First-principles data

* AlNiP in #194: LDA (VWN) electronic density of states near the Fermi level (within about 0.2 eV) 0.480 states/eV per atom
* Ga2Si2O7 in #12: r²SCAN cell volume per atom 10.4 Å³ per atom
* Ge3S2Se2Te2 in #156: LDA+SOC electronic density of states near the Fermi level (within about 0.2 eV) 0.503 states/eV per atom
* MgGa2SnAs4 in #121: r2SCAN+D3(BJ) cell volume per atom 24.7 Å³ per atom
* MgCN2 in #166, +2% biaxial strain in the (0001) plane: evGW@r2SCAN theoretical lowest direct bandgap 7.256 eV
* MoGe in #63: r²SCAN cell volume per atom 15.4 Å³ per atom
* LaNaOS in #129: PBEsol bulk modulus K 63 GPa
* LaCu in #63: PBEsol resistivity ρ at 300 K 69.4 μΩ-cm
* Ca2CuO3 in #71, +1.5% uniaxial strain along [001]: HSE06 cell volume per atom 12.5 Å³ per atom [measured: unstrained Ca2CuO3 (Immm): volume 12.56 Å³/atom (diffraction)]
* SrSF6 in #12: PBEsol (remark: doubtful) hole eff. mass (directional harmonic avg.) 1.656 m_0
* ordered Sn0.5Si0.5HfO4 in #71: DSH theoretical lowest direct bandgap 5.044 eV
* Ti3TaRu4 in #123: PBEsol electronic density of states near the Fermi level (within about 0.2 eV) 0.453 states/eV per atom
* KBa2AsO5 in Immm: SevenNet-l3i5 (machine-learned potential) bulk modulus K 60 GPa
* K2ThSnSe4 in P2/m: r²SCAN cell volume per atom 31.4 Å³ per atom
* AlInGaBAs4 in #6, at 6 GPa: vdW-DF-C09 cell volume per atom 20.5 Å³ per atom
* WVSi4 in P4/nmm: HSE03 electronic density of states near the Fermi level (within about 0.4 eV) 0.252 states/eV per atom
* InAl3N3P in Pm: r2SCANh theoretical band gap 0.80 eV
* IrCu2Al4 in #65: r2SCAN+SOC electronic density of states near the Fermi level (within about 0.2 eV) 0.221 states/eV per atom
* InHgF3 in #221: PBEsol Hill shear modulus 8.62 GPa, modulus of elasticity (Hill average) 24.74 GPa, elastic stiffness c11 100.9 GPa, elastic stiffness c12 44.28 GPa, elastic stiffness c44 2.73 GPa
* Ru7Pt in #187: HSE06 electronic density of states near the Fermi level (within about 0.2 eV) 0.688 states/eV per atom
* SrHfPt2 in #123: OFR2 heat of formation -0.95 eV/atom
* TiNbMo4 in F-43m: r²SCAN (remark: doubtful; without LO-TO splitting) highest optical phonon frequency at Γ 364 cm-1
* ZnBe4S2Se3 in #44: rVV10 theoretical lowest direct bandgap 2.417 eV
* Sr2CaInO in P4/mmm: PBEsol resistivity ρ at 300 K 47.0 μΩ-cm